At the BEEF-vdW level, GdCd4O(BO3)3 (space group Cm) shows a magnetization M of 0.39 μB/atom. At the vdW-DF-cx level, antifluorite K2O shows a formation energy per atom of -1.13 eV/atom. Experimentally, it has a formation enthalpy of -363 kJ/mol (cubic). According to MS2, Zr2InC MAX phase has an isotropic shear modulus of 89.9 GPa, an isotropic Young's modulus of 219 GPa, a polycrystalline Poisson's ratio ν of 0.216, an elastic constant C11 of 268 GPa, an elastic constant C12 of 66.8 GPa and an elastic constant C13 of 63.6 GPa. At the HSE06 hybrid DFT level, β-Mg2Si shows a calculated smallest direct band-gap energy E_g,dir of 2.56 eV. In experiments on Mg2Si (Fm-3m), the smallest direct gap is 2.17 eV (roughly, at 77 K, by reflectivity). According to HSE06 hybrid DFT, C14 Laves phase HfMn2 has a local spin moment on Hf of 0.48 Bohr magnetons and a local spin moment on Mn of 4.13 Bohr magnetons. At the r2SCANh level, half-Heusler ZrCoSb shows a unit cell dimension a of 6.044 Å. In the lab, ZrCoSb (F-43m) shows a = 6.074 Å (300 K, powder XRD). At the r2SCAN meta-GGA level, orthorhombic LaGaO3 (space group Pnma) shows an E_coh of 6.02 eV/atom. According to CAM-B3LYP, TlBiS2 (space group R-3m) (based on the r²SCAN-rVV10 crystal structure) has a calculated energy gap of 3.10 eV. As measured, it has a band gap of 0.4 eV. At the DFT (PBE) level, orthorhombic OsB2 shows an isotropic shear modulus of 170 GPa, an isotropic Young's modulus of 431 GPa, a polycrystalline Poisson's ratio ν of 0.270, an elastic constant C11 of 539 GPa, an elastic constant C12 of 177 GPa and an elastic constant C13 of 125 GPa. In experiments on OsB2 (Pmmn), the Young's modulus is 410 GPa. At the DFT (PBEsol) level, rocksalt SrSe (space group Fm-3m) shows a V/N of 29.8 A^3/atom. Measurements on it find a volume of 30.23 Å³/atom (diffraction). At the HSE06 with spin-orbit coupling level, hexagonal La2O2S (space group P-3m1) (with r2SCAN cell and atomic positions) shows a calculated energy gap of 4.06 eV. According to LC-ωPBE, NaInTe2 (space group I4/mcm) (based on the r²SCAN-rVV10 crystal structure) has a calculated smallest direct band-gap energy E_g,dir of 5.94 eV. According to HSE06 hybrid DFT, HgSO4 (space group Pmn21) has a V/N of 13.2 A^3/atom. Experimentally, HgSO4 (Pmn21) has a volume of 12.65 Å³/atom (diffraction). According to AM05, nichromite (NiCr2O4) has a V/N of 9.8 A^3/atom. Experimentally, it has a volume of 10.24 Å³/atom (302 K, diffraction). At the vdW-DF2 level, InAs shows an isotropic shear modulus of 20.9 GPa, an isotropic Young's modulus of 52.7 GPa, a polycrystalline Poisson's ratio ν of 0.262, an elastic constant C11 of 55.3 GPa, an elastic constant C12 of 27.8 GPa and an elastic constant C13 of 27.8 GPa. In experiments on it, the shear modulus is 28 GPa, the Young's modulus is 74 GPa, the Poisson's ratio is 0.28 (polycrystal), the C11 is 83.3 GPa (cubic ZnS structure) and the C12 is 45.26 GPa. At the r2SCAN+D3 level, Ti2InC MAX phase (remark: the same as without the splitting, since it is a metal in r²SCAN+D3) shows a highest zone-center phonon frequency with LO-TO splitting of 644 1/cm. At the PBE0 level, post-perovskite CaIrO3 (remark: in its own antiferromagnetic order) shows a magnetization M of 0.00 μB/atom. When it is measured, the saturation moment per atom is 0.008 μB (polycrystal, 5 K, SQUID magnetometry). According to RPBE, BaHgS2 (space group Pmc21) has a V/N of 30.6 A^3/atom. In experiments on it, the volume is 27.86 Å³/atom (296 K, diffraction). According to HSE06 hybrid DFT, Pd2ZrGa (space group Fm-3m) has a V/N of 16.5 A^3/atom. According to B3LYP, calcite CaCO3 (space group R-3c) has a calculated smallest direct band-gap energy E_g,dir of 7.55 eV. According to revTPSS, kamiokite (Fe2Mo3O8) has a unit cell dimension a of 5.775 Å and a lattice parameter c of 9.939 Å. In experiments on it, a = 5.781, c = 10.06 Å (diffraction). According to an optimally tuned hybrid with spin-orbit coupling, sulvanite Cu3NbS4 (space group P-43m) (on the r2SCAN structure) has a calculated energy gap of 2.90 eV. According to DFT (PBE), DyNiSb (space group F-43m) has a unit cell dimension a of 6.355 Å. As measured, it has a = 6.298 Å (powder). At the r2SCAN0 level, LiAlO2 (space group P41212) shows a calculated energy gap of 7.83 eV.